Task: estimate the WC result for In$_{2}$ZnHfN$_{4}$ [Pm, no. 6] (remark: doubtful: it includes the strain energy of another functional's geometry).
Answer: E$_{form}$ -0.5 eV per atom

Q: What does SOGGA give for Li$_{2}$BeZnSb$_{2}$ [P$\bar{4}$m2, no. 115] (remark: doubtful)?
A: The one-third of the trace of the high-frequency dielectric tensor is 12.84 and the long-wavelength refractive index n$_{∞}$ averaged over polarisation directions is 3.584.

Q: What does PET-OMAD-S (machine-learned potential) give for arsenopyrite (FeAsS)?
A: The bulk modulus B$_{0}$ is 149 GPa.
Measurements on it find a bulk modulus of 123 GPa (powder, synchrotron X-ray diffraction in a diamond anvil cell to 28.2 GPa).

Task: estimate the LDA result for Ti$_{4}$N [Cmmm, no. 65].
Answer: E$_{form}$ -0.9 eV per atom